DFT results

formula & symmetry & system & functional & atomic volume [A^3/atom] & lab value \\
\hline
Cd$_{6}$HfO$_{8}$ & Fm$\bar{3}$m, #225 & - & HISS & 13.6 & - \\
TaNb$_{5}$S$_{6}$ & P$\bar{3}$1m, #162 & ε$_{biax}$ = +1% in the (0001) plane & MACE-MPA-0 (machine-learned potential) & 15.9 & - \\
Nb3Zn & Pm-3n & - & HSEsol & 16.5 & - \\
LiZnN & F-43m & - & PET-OMAD-S (machine-learned potential) & 9.5 & volume = 9.67 Å³/atom (diffraction) \\
MoGe & P2$_{1}$3, #198 & - & r²SCAN-L & 15.5 & - \\
MgHgO2 & R-3m & at 4 GPa & HSE06 & 13.0 & - \\
Sc3Ru2Si & P4/mmm & - & r²SCAN+D3(BJ) & 16.4 & - \\
Sr$_{2}$TiSnO$_{6}$ & I4/m, #87 & - & PBEsol+U+D3(BJ)-ATM & 12.3 & - \\
Ge4Si & C2/m & - & PET-OMat-S (machine-learned potential) & 23.1 & - \\
titanium dioxide & C2/m, #12 & - & vdW-DF-cx & 11.7 & TiO2 (P42/mnm): volume = 10.41 Å³/atom (diffraction) \\
VNi & P4/mmm, #123 & - & HSE06 & 11.5 & - \\
Sc$_{5}$TiW$_{2}$Zn$_{4}$ & I4mm, #107 & - & r2SCAN & 18.1 & - \\
Hf$_{2}$MoRu & P4/mmm, #123 & - & SevenNet-l3i5 (machine-learned potential) & 17.7 & - \\
Ga$_{3}$NAs$_{2}$ & I$\bar{4}$m2, #119 & ε$_{biax}$ = +1% in the (001) plane & PBEsol & 18.5 & - \\
TiTa$_{2}$W & C2, #5 & - & r2SCAN & 17.1 & - \\
MgCd$_{3}$Te$_{4}$ & P3m1, #156 & -1% strain applied along the [1$\bar{1}$00] axis & PBEsol & 33.9 & - \\
RhNi2Ag3 & P4/mmm & - & r²SCAN+rVV10 & 14.2 & - \\
BaCaPd$_{4}$Zn$_{4}$ & Cmmm, #65 & - & PBEsol & 19.4 & - \\
MnP-type iridium monosilicide & - & - & PBEsol & 14.0 & volume = 13.99 Å³/atom (diffraction) \\
monoclinic silicon arsenide & C2/m, #12 & pressure: 6 GPa & PET-OMat-S+D3(BJ) (machine-learned potential) & 19.1 & - \\
MnFeCo$_{2}$Ni$_{6}$ & Pm, #6 & - & r2SCAN & 11.0 & - \\
Si$_{3}$CGe$_{2}$ & I$\bar{4}$m2, #119 & -1.2% strain applied along the [110] axis & GFN1-xTB (tight binding) & 18.3 & - \\
GaB$_{2}$P$_{3}$ & P3m1, #156 & - & MACE-MPA-0 (machine-learned potential) & 14.1 & - \\
Ba$_{2}$MgAgAu$_{4}$Zn$_{4}$ & C2/m, #12 & - & PET-OMat-S (machine-learned potential) & 23.0 & - \\
MgZnI$_{2}$ & P6$_{3}$/mmc, #194 & - & vdW-DF3-opt2 & 40.3 & - \\
antifluorite potassium telluride & - & +3% strain applied along the [001] axis & r2SCAN & 46.3 & unstrained K2Te (Fm-3m): volume = 45.15 Å³/atom (diffraction) \\
Cu6SnWSeS7 & R3m & - & PBEsol & 19.7 & - \\
In$_{4}$N$_{3}$P & Cm, #8 & - & r2SCAN & 17.9 & - \\
D019 Ni$_{3}$In & - & - & r2SCAN & 12.7 & - \\
HfPt$_{2}$S$_{2}$Se$_{4}$ & C2/m, #12 & - & r²SCAN+D3(BJ) & 22.0 & - \\
Cd2Mg3ZnTe6 & P1 & - & PBEsol & 32.6 & - \\
LuAuSi & P6$_{3}$/mmc, #194 & - & MACE-MPA-0 (machine-learned potential) & 19.4 & LuAuSi (P-6m2): volume = 18.79 Å³/atom (diffraction) \\